Simulation summary

- monoclinic K3ScF6 in C2/m, no. 12: GW (G₀W₀@r2SCAN) theoretical energy band gap 10.24 eV
- NbSeTe in R3m: r2SCAN+D3(BJ) theoretical energy band gap 0.00 eV
- (100) monoclinic Ti6Ni2N surface in C2/m, no. 12, 10.1 Å film: r²SCAN theoretical energy band gap 0.00 eV
- monoclinic Pd6NiAg2Sn3 in C2/m, no. 12: r²SCAN theoretical energy band gap 0.00 eV
- monoclinic AsSeCl in P21/m, no. 11, nanosheet, 1 layer: PBEsol+D3(BJ) theoretical energy band gap 1.29 eV
- (100) tetragonal BaMgAg2In surface in I-4m2, no. 119, 4.5 Å film: HISS theoretical energy band gap 0.00 eV
- (001) cubic TiSe2 surface in Fd-3m, no. 227, 5.0 Å film: optB88-vdW theoretical energy band gap 0.48 eV; vs experiment: bulk TiSe2 (1T, normal state (1x1x1), P-3m1): band gap = 0.08 eV (300 K, ARPES)
- (110) tetragonal Ba4Mg5Y surface in P4/mmm, no. 123, 11.6 Å film: GGA-PBEsol theoretical energy band gap 0.00 eV
- tetragonal BaAg2Bi2 in P4/nmm, no. 129: HSE06 theoretical energy band gap 0.00 eV
- PbFCl-type CeOCl in P4/nmm, no. 129: LDA theoretical energy band gap 0.00 eV; vs experiment: band gap = 3.05 eV (optical)
- tetragonal BaCo2N2 in I4/mcm, no. 140: HISS+SOC theoretical energy band gap 0.00 eV
- (110) orthorhombic Sc3Rh surface in Pnma, no. 62, 7.8 Å film: r²SCAN theoretical energy band gap 0.00 eV; vs experiment: bulk Sc3Rh (phase not stated): band gap = 0 eV (a metal, no gap)